[WC] spinel trisilicon tetranitride: calculated smallest direct gap = 3.242 eV [observed: band gap 4.8 eV (c (cubic))]
[Stillinger-Weber (force field)] Cd2Hg2S3Se (P3m1), -1% biaxial strain in the (10-10) plane: energy relative to the unstrained cell = 1.816 meV/atom, mean in-plane stress, positive in tension = -1.151 GPa
[PET-OMat-S (machine-learned potential)] corundum-type Mg4Ta2O9 (P-3c1): volume = 11.1 Å³ per atom [observed: volume 10.82 Å³/atom (diffraction)]
[optB88-vdW] bismuth antimonate (P-4m2): volume = 13.7 Å³ per atom [observed: BiSbO4 (C2/c): volume 12.86 Å³/atom (293 K, diffraction)]
[GGA-PBEsol] KY2AgO4 (potassium yttrium silver oxide) (C2/m), -1.6% biaxial strain in the (010) plane: volume = 14.5 Å³ per atom
[EAM (force field)] Fe2Co5Pd3 (P3m1): shear modulus (Hill average) = 54.29 GPa, Young's modulus (Hill average) = 147.2 GPa, elastic constant C11 = 242.8 GPa, elastic constant C12 = 152.5 GPa, elastic constant C13 = 112.7 GPa, elastic constant C33 = 284.9 GPa
[optB88-vdW] CrSi2-type tantalum digermanide: volume = 16.7 Å³ per atom [observed: volume 15.79 Å³/atom (diffraction)]
[GGA-PBEsol] InGaAsSb (Pmm2): volume = 28.4 Å³ per atom